Within r2SCAN+D4, Ca2HgZnS4 (R3m) is found to have a mean atomic volume of 26.3 Å³ per atom.
Ga4Sn2TeS (I-4) was studied in OFR2, where its mean atomic volume equals 26.6 Å³ per atom.
Within rVV10, ZnBiI (Cmcm) is found to have a mean atomic volume of 36.9 Å³ per atom.
AlVW (P3m1) was studied in r2SCAN, where its mean atomic volume equals 14.7 Å³ per atom.
ScGa2AlN4 (P-42m) (biaxial ε_∥ = -1.6%, (100) plane) was studied in PET-OMat-S (machine-learned potential), where its mean atomic volume equals 12.0 Å³ per atom.
Within vdW-DF3-opt2, AuSe (C2/m) is found to have a mean atomic volume of 23.0 Å³ per atom. Experimentally, AuSe (C2/m) has a volume of 23.02 Å³/atom (diffraction).
Sr3STe2 (P-3m1) was studied in r2SCAN, where its mean atomic volume equals 34.1 Å³ per atom.
InGaGe2O7 (Imma) was studied in HSE06, where its mean atomic volume equals 10.0 Å³ per atom.
Within r2SCAN, BaSrMgAs2 (Cm) is found to have a mean atomic volume of 30.9 Å³ per atom.
Within PBEsol, LaRhF6 (R-3) (remark: doubtful) is found to have a mean atomic volume of 16.1 Å³ per atom.
YScAg2 (P4/mmm) was studied in PET-MAD-S 1.6 (machine-learned potential), where its mean atomic volume equals 22.0 Å³ per atom.
MgZn3Y2Si4 (Fmmm) was studied in r2SCAN, where its mean atomic volume equals 18.0 Å³ per atom.
Al2GaBAs4 (Pmm2) was studied in r2SCAN, where its mean atomic volume equals 20.4 Å³ per atom.
Hg5S3Te2 (I-4m2) was studied in MACE-MPA-0 (machine-learned potential), where its mean atomic volume equals 30.9 Å³ per atom.
MgCd2Te3 (Cmc21) (-2.25% uniaxial strain along [001]) was studied in PBEsol, where its mean atomic volume equals 33.6 Å³ per atom.
Within PBEsol, Ge3Pb5 (P-43m) is found to have a mean atomic volume of 33.8 Å³ per atom.